Simulation summary

compound; space group; system; functional; remark; result; observed
HfSiO4; Cmmm, no. 65; (001) biaxial strain, ε∥ = +2.4%, ε⊥ = 0; GW (G0W0 from PBE); -; computed bandgap energy 3.48 eV; unstrained HfSiO4 (amorphous): band gap = 6.0 eV
In3GaSe3S; -; atomically thin sheet, in-plane εxx = εyy = -2.4%; r2SCAN; doubtful; ionization potential (IP) 6.01 eV; -
NbTi3Si2Ge2; Pmmm, no. 47; uniaxial strain ε = -2% along [001]; r2SCAN; -; "longest Ti bond length in the first coordination shell 2.970 Å; mean lateral strain ε_lat 0.864 %"; -
alpha-cristobalite SiO2; -; at 8 GPa; PBEsol; without LO-TO splitting; ω_max(Γ) 1128 1/cm; SiO2 (P41212) at ambient pressure: highest zone-centre phonon = 1196 cm⁻¹ (powder, infrared spectroscopy)
GeSiO4; P21/c; -; r2SCAN; -; atomic volume 8.5 Å3/atom; -
LaPt5; P6/mmm; -0.8% uniaxial strain along [1-100]; LDA; doubtful; density of states within about 0.2 eV of the Fermi energy 0.726 states/eV per atom; -
ordered MoSe0.25S1.75; Cm, no. 8; -; r2SCAN; doubtful: it includes the strain energy of another functional's geometry; E_f -0.94 eV per atom; -
BaCaTi2O6; Imm2, no. 44; -; PBEsol; -; average electron effective mass 0.87 m₀; -
Te2MoO9; Cmmm; -; PBEsol; doubtful; "lattice parameter a 7.281 Å; cell parameter along the b axis 12.76 Å; average of the 6 shortest interatomic distances from the Te site 1.922 Å"; -
B2 PtAl; -; -; PBEsol; -; E_f -0.94 eV per atom; PtAl (P213): formation enthalpy = -199.9 kJ/mol (quoted from the de Boer and Pretorius compilations)
La4CoZn; F-43m, no. 216; -; PBE; -; magnetization M 0.00 μ_B/atom; -
Ni2GaAs; Pmn21, no. 31; -; MACE-MPA-0 (machine-learned potential); -; E_f -0.31 eV per atom; -
Zn2SnGeN4; Pc; -0.75% uniaxial strain along [001]; PBE; doubtful: the differences between the cells may be largely numerical noise or rounding; average electron effective mass 0.10 m₀; -
InGaSe2; R3m; -; HSE06@PBE; -; computed bandgap energy 0.95 eV; -
anatase (TiO2); -; under biaxial strain of -1.5% in the (100) plane; r2SCAN; -; average electron effective mass 0.61 m₀; unstrained TiO2 (anatase, I41/amd): electron mass = 1 m_e (single crystal)
KLaTe2; R-3m; -1% uniaxial strain along [1-100]; PBEsol; -; computed bandgap energy 1.43 eV; -
Fe2Co2PtNi; P4mm, no. 99; under biaxial strain of -2.4% in the (001) plane; EAM (force field); -; "elastic strain energy 6.407 meV per atom; direction-averaged in-plane stress σip (positive for tension) -3.530 GPa"; -
Bi2SbTe3; P-3m1; -2.4% biaxial strain in the (0001) plane; r2SCAN; -; "lattice parameter a 4.642 Å; lattice constant c 10.57 Å; D_calc 7.771 g cm⁻³; average distance from each atom to its closest neighbor 3.195 Å; shortest Sb nearest-neighbour distance 3.172 Å; longest Sb bond length in the first coordination shell 3.172 Å"; -
CuAu-ordered GaAlN2; P-4m2; -; MACE-MPA-0 (machine-learned potential); -; relative total energy (Cm phase taken as zero) 8.72 meV per atom; -
TaNbO5; Pm, no. 6; uniaxial strain ε = -3% along [001]; PBE; -; "directional harmonic mean hole mass ⟨1/mh*⟩⁻¹ 1.991 m₀; elastic strain energy 5.430 meV per atom; uniaxial stress (tension positive) -3.780 GPa"; -
LiCaGaAs2; P3m1, no. 156; under biaxial strain of -1.2% in the (0001) plane; PBEsol; -; lowest q = 0 optical phonon frequency ν_opt (minus sign if imaginary) 83.30 1/cm; -
CdCoO2; P4/mmm; -; SCAN; not the ground state; magnetization M 0.75 μ_B/atom; -
Ba2LaNi3O7; Pmmm; -; PBE; -; magnetization M 0.17 μ_B/atom; -
Cs3NbO8; I-42m, no. 121; -; MACE-MPA-0 (machine-learned potential); -; "shear modulus (VRH average) 12.37 GPa; VRH-averaged elastic modulus E 32.79 GPa; C11 58.56 GPa; C12 20.75 GPa; C13 17.94 GPa; C33 52.21 GPa"; -
ZrTe2I2; -; atomically thin sheet; PET-OMat-S (machine-learned potential); -; lowest q = 0 optical phonon frequency ν_opt (minus sign if imaginary) 38.42 1/cm; -
RuCo; R-3m, no. 166; -; MACE-MPA-0 (machine-learned potential); not the ground state; relative total energy (P3m1 phase taken as zero) 67.98 meV per atom; -
K2CaV4O12; P4/mmm; -; PBE+U; -; "lattice parameter a 7.840 Å; lattice constant c 5.512 Å"; -
B2 RuAl; -; (111) biaxial strain, ε∥ = +1%, ε⊥ = 0; PBEsol; -; computed bandgap energy 0.00 eV; unstrained RuAl (Pm-3m): band gap = 0 eV (metallic, no gap)
ordered GeS0.5Se0.5; P21/m, no. 11; uniaxial strain ε = -0.8% along [100]; GW (G0W0 from PBE); -; computed bandgap energy 1.17 eV; unstrained GeS0.5Se0.5 (alloy, Pnma): band gap = 1.38 eV (polarised absorption and photoreflectance)
YFe2Co2Ge2; Pnnm, no. 58; -; PBE; -; atomic volume 14.5 Å3/atom; -
MnTi2HfO6; R3, no. 146; -; r2SCAN; doubtful; "density of states within about 0.2 eV of the Fermi energy 0.757 states/eV per atom; spin polarization near the Fermi level 9.34 %"; -
FeMnSSe; R3m, no. 160; under biaxial strain of -1.2% in the (10-10) plane; PBEsol; -; atomic volume 14.2 Å3/atom; -